{"compound": "trigonal ordered Cd₀.₂Zn₀.₈S", "space_group": "P3m1", "method": "DFT (r2SCAN)", "Cd 4d orbital occupancy per atom": 10, "mean energy of the filled cadmium 4d states measured from the valence band edge [eV]": -7.94, "Zn 3d orbital occupancy per atom": 10, "mean energy of the filled zinc 3d states measured from the valence band edge [eV]": -6.42, "S 3p orbital occupancy per atom": 5.2, "mean energy of the filled sulfur 3p states measured from the valence band edge [eV]": -2.77}
{"compound": "cubic Ce₆Mg₂₃Sn", "space_group": "Fm3̄m", "method": "DFT (r2SCAN)", "lightness (L*)": 82, "a*": -1, "CIELAB yellow-blue coordinate b*": 0.00, "C* (CIELAB color)": 1}
{"compound": "orthorhombic Zr₃AlB₄", "space_group": "Pmmm", "method": "DFT (r2SCAN)", "formation energy per atom [eV/atom]": -0.86}
{"compound": "Ta5NbRh2", "space_group": "P-4m2", "method": "DFT (r2SCAN)", "principal EFG component V_zz at the Nb site [×10²¹ V/m²]": 9.69, "η_Q(Nb)": 0.00, "magnitude of the Nb quadrupole coupling constant [MHz]": 75.0, "highest-frequency Nb NQR line [MHz]": 12.5, "principal EFG component V_zz at the Rh site [×10²¹ V/m²]": 0.85, "η_Q(Rh)": 0.40}
{"compound": "triclinic CsPd(SO₄)₂", "space_group": "P1̄", "method": "hybrid DFT (HSE06)", "largest sphere-integrated Pd moment magnitude [μB]": 0.44}
{"compound": "monoclinic La₆Sb₂AsSe₃", "space_group": "C2/m", "method": "r2SCAN+rVV10", "density of states at the Fermi energy [per eV per atom]": 0.40}
{"compound": "rhombohedral Ca₃Rh₇Ga₂", "space_group": "R3̄m", "method": "DFT (r2SCAN)", "400–700 nm absorption cross section per volume of a sphere in water in the small-particle limit [μm²/μm³]": 17, "700–1350 nm absorption cross section per volume of a sphere in water in the small-particle limit [μm²/μm³]": 3.2}
{"compound": "monoclinic Rh₂IrGe₄", "space_group": "C2/m", "method": "DFT (r2SCAN)", "G-modulus [GPa]": 57.9, "Young's modulus E [GPa]": 152, "negative ratio of transverse to axial strain": 0.31, "mass density [g cm⁻³]": 9.43, "B [GPa]": 131, "universal elastic anisotropy index": 1.0}
{"compound": "rhombohedral Mg₂RhIrO₆", "space_group": "R3", "system": "193Ir Mössbauer effect", "method": "DFT (r2SCAN)", "Ir IS vs. Ir metal [mm/s]": -0.54}
{"compound": "monoclinic Ba₈NiAu₂", "space_group": "C2/m", "method": "r2SCAN+rVV10", "Ba 5p orbital occupancy per atom": 6.0, "occupied Ba 5p band centre relative to E_F [eV]": -14.47, "Ni 3d orbital occupancy per atom": 9.2, "occupied Ni 3d band centre relative to E_F [eV]": -1.49, "Au 5d orbital occupancy per atom": 9.8, "occupied Au 5d band centre relative to E_F [eV]": -4.89}
{"compound": "orthorhombic Ca₃Ni", "space_group": "Pnma", "method": "DFT (r2SCAN)", "closest Ni–Ni contact distance [Å]": 2.36, "minimum Ca–Ni interatomic distance [Å]": 2.88}
{"compound": "orthorhombic Y₂Zn₃Ge₄", "space_group": "Cmce", "method": "DFT (r2SCAN)", "reflectance at 450 nm [%]": 58, "reflectance at 550 nm [%]": 58, "reflectance at 633 nm [%]": 61, "reflectance at 650 nm [%]": 61}
{"compound": "Y3NiPd2", "space_group": "P21/m", "method": "DFT (r2SCAN)", "computed bandgap [eV]": 0.00}
{"compound": "wurtz-stannite Cu₂CdSnS₄", "method": "DFT (r2SCAN)", "hole effective mass along [100] [m_0]": 0.95, "effective hole mass parallel to b [m_0]": 1.4, "hole effective mass along c [m_0]": 1.8}
{"compound": "orthorhombic Nb₅VRu₆", "space_group": "Immm", "method": "DFT (r2SCAN)", "remark": "metallic, and in good metals electrons carry most of the heat", "ratio of bulk to shear moduli (K/G)": 2.85, "longitudinal wave speed c_L [km/s]": 6.02, "transverse sound velocity [km/s]": 2.94, "average sound velocity [km/s]": 3.31, "Debye temperature T_D [K]": 396, "minimum lattice contribution to the thermal conductivity [W/(m·K)]": 1.1}
{"compound": "CaCo(AsO4)(OH)", "space_group": "P212121", "method": "r2SCAN+U", "minimum H–O interatomic distance [Å]": 0.98, "minimum As–O interatomic distance [Å]": 1.69, "minimum Co–O interatomic distance [Å]": 1.97, "minimum Ca–O interatomic distance [Å]": 2.30}
{"compound": "orthorhombic LaNiHf₂N₄", "space_group": "Cmcm", "method": "DFT (r2SCAN)", "magnitude of the Ni spin magnetic moment with spin-orbit coupling [μB]": 0.70, "total spin magnetic moment with spin-orbit coupling [μB per formula unit]": 0.94}
{"compound": "monoclinic Na₃Dy₂AcTe₆", "space_group": "C2/m", "method": "r2SCAN+rVV10", "volume [Å^3/atom]": 32.7}
{"compound": "Mg6Au5", "space_group": "Immm", "method": "DFT (r2SCAN)", "imaginary part of the interband dielectric function at 3 eV": 4.0, "imaginary part of the interband dielectric function at 5 eV": 3.6}
{"compound": "trigonal Ba₂(BO₃)I", "space_group": "P3̄m1", "method": "DFT (r2SCAN)", "computed lowest direct bandgap including spin-orbit interaction [eV]": 4.36}
{"compound": "CaPd", "space_group": "Pnma", "method": "DFT (r2SCAN)", "partial DOS of Ca 3d states at E_F per eV and Ca atom": 0.26, "partial DOS of Pd 4d states at E_F per eV and Pd atom": 0.090}
{"compound": "orthorhombic Na₄Au₂BiSb", "space_group": "Amm2", "method": "r2SCAN+rVV10", "volume [Å^3/atom]": 25.6}
{"compound": "tetragonal Au₄Al", "space_group": "I4/m", "method": "DFT (r2SCAN)", "volume [Å^3/atom]": 17.0, "experiment": "Au4Al (P213): volume = 16.59 Å³/atom (diffraction)"}
{"compound": "CaCu4Sb2", "space_group": "R-3m", "method": "hybrid DFT (HSE06)", "computed band gap with SOC [eV]": 0.00}
{"compound": "Ti5GaSn3", "space_group": "P63/mcm", "method": "DFT (r2SCAN)", "largest local spin moment inside an integration sphere [μB]": 0.30}
{"compound": "monoclinic Mn₂CoGaN", "space_group": "C2/m", "method": "DFT (r2SCAN)", "magnitude of the Co quadrupole coupling constant [MHz]": 69.6, "highest-frequency Co NQR line [MHz]": 14.6, "principal EFG component V_zz at the Ga site [×10²¹ V/m²]": -1.85, "η_Q(Ga)": 0.52, "magnitude of the Ga quadrupole coupling constant [MHz]": 7.64, "highest-frequency Ga NQR line [MHz]": 3.98}
{"compound": "hexagonal HfTa₂AlC₂", "space_group": "P6₃/mmc", "method": "DFT (r2SCAN)", "volume [Å^3/atom]": 13.7}
{"compound": "SmCuPCl", "space_group": "R-3m", "method": "hybrid DFT (HSE06)", "remark": "4f levels left out", "computed bandgap [eV]": 1.25}
{"compound": "monoclinic LaCuS₂", "space_group": "P2₁/c", "method": "DFT (r2SCAN)", "G-modulus [GPa]": 38.9, "Young's modulus E [GPa]": 98.8, "negative ratio of transverse to axial strain": 0.27, "mass density [g cm⁻³]": 5.33, "B [GPa]": 70.8, "universal elastic anisotropy index": 0.32, "experiment": "density = 5.3 g/cm³ (monoclinic, single crystal, X-ray density)"}
{"compound": "triclinic C₁₁H₁₄Cl₂F₄N₂OOs", "space_group": "P1̄", "method": "r2SCAN+rVV10", "μ_0M_s [T]": 0.066}
{"compound": "cubic HfNbMn₄", "space_group": "F4̄3m", "method": "DFT (r2SCAN)", "imaginary part of the interband dielectric function at 3 eV": 17, "imaginary part of the interband dielectric function at 5 eV": 10}
{"compound": "Rb4NiAs2", "space_group": "R-3m", "method": "r2SCAN+rVV10", "basal-plane hole effective mass [m_0]": 3.9, "hole effective mass along c [m_0]": 17}